Crystal, Space group, System, Functional, Remark, Highest-frequency Γ mode without LO–TO splitting [1/cm], experimental value
BaCu₂SiSe₂Te₂, #5, -, HSE12s, without LO-TO splitting, 421, -
CuCd₂GaSe₄, #82, cell parameters taken from CuCd₂GaS₄, PET-MAD-S 1.6 (machine-learned potential), without LO-TO splitting, 300, -
ordered Mo₀.₇₅W₀.₂₅N, #187, uniaxial strain ∥ [112̄0]: +1.6%, PET-OMat-S (machine-learned potential), without LO-TO splitting, 593, -
Ni₃Al, #139, -, DFT (r2SCAN), without LO-TO splitting, 348, -
L10 FePt, P4/mmm, at 3 GPa, hybrid DFT (HSE06), without LO-TO splitting, 248, -
TaP, I41md, +1.6% biaxial strain in the (001) plane, DFT-LDA, without LO-TO splitting, 408, "unstrained TaP (non-centrosymmetric body-centred tetragonal (NbAs type), I41md): highest zone-centre phonon 410.9 cm⁻¹ (single crystal, 300 K, polarized micro-Raman)"
ScAuF₄, #123, -, DFT (r2SCAN), without LO-TO splitting, 463, -
L21 MnCo₂Al, -, "+1.6% biaxial strain parallel to (001), zero out-of-plane strain", MACE-MPA-0 (machine-learned potential), without LO-TO splitting, 308, -
Zr2FeHg, P4/mmm, -, DFT (r2SCAN), without LO-TO splitting, 204, -
SrNiSi, P4/nmm, "+1% biaxial strain in the (001) plane, other dimensions held", DFT (PBEsol), without LO-TO splitting, 353, -
PtNiS₄, #10, -, vdW-DF-C09, doubtful: it relaxed to a cell whose proportions differ from the given one's by over 8%; without LO-TO splitting, 351, -
RbBeCl₃, #36, uniaxial strain ∥ [001]: +2.4%, DFT (r2SCAN), without LO-TO splitting, 632, -